Task: estimate the PET-OMat-S (machine-learned potential) result for YPtAg (space group No. 63) (remark: without LO-TO splitting).
Answer: ω_max(Γ) 167 cm^-1

Task: estimate the r2SCAN meta-GGA result for stannite-type Cu2CdSnSe4 (remark: without LO-TO splitting).
Answer: ω_max(Γ) 228 cm^-1

Task: estimate the rVV10 result for Mg3AlGaSe6 (space group R3m) (+1.5% uniaxial strain along [1-100]) (remark: without LO-TO splitting).
Answer: ω_max(Γ) 342 cm^-1

Q: What does r2SCAN meta-GGA give for SnSi3 (space group R-3m) (remark: without LO-TO splitting)?
A: The ω_max(Γ) is 489 cm^-1.

Task: estimate the r2SCAN meta-GGA result for La7In (space group No. 225) (+3% uniaxial strain along [110]) (remark: without LO-TO splitting).
Answer: ω_max(Γ) 89 cm^-1

Task: estimate the DFT (PBEsol) result for AgCu2VSe4 (space group No. 111) (remark: without LO-TO splitting).
Answer: ω_max(Γ) 338 cm^-1

Task: estimate the r2SCAN meta-GGA result for ordered In0.6Ga0.4P0.6Sb0.4 (space group No. 160) (+3% uniaxial strain along [1-100]) (remark: without LO-TO splitting).
Answer: ω_max(Γ) 352 cm^-1

Task: estimate the DFT (PBEsol) result for CsZnBiBr6 (space group P312) (on the lattice of CsCdBiBr6) (remark: without LO-TO splitting).
Answer: ω_max(Γ) 164 cm^-1

Q: What does optB88-vdW give for PtRh (space group No. 187) (remark: without LO-TO splitting)?
A: The ω_max(Γ) is 205 cm^-1.

Task: estimate the r2SCAN meta-GGA result for ilmenite-type NiTiO3 (-0.5% uniaxial strain along [0001]) (remark: not the ground state; without LO-TO splitting).
Answer: ω_max(Γ) 696 cm^-1
Measurements on unstrained NiTiO3 (R-3) find a highest zone-centre phonon of 705 cm⁻¹ (powder, Raman spectroscopy).

Task: estimate the HISS result for Mg2La2Pd (space group No. 139) (on the lattice of Mg2Sc2Pd) (remark: without LO-TO splitting).
Answer: ω_max(Γ) 303 cm^-1

Task: estimate the r2SCAN meta-GGA result for Ba6Te2S3Se (space group No. 5) (remark: without LO-TO splitting).
Answer: ω_max(Γ) 200 cm^-1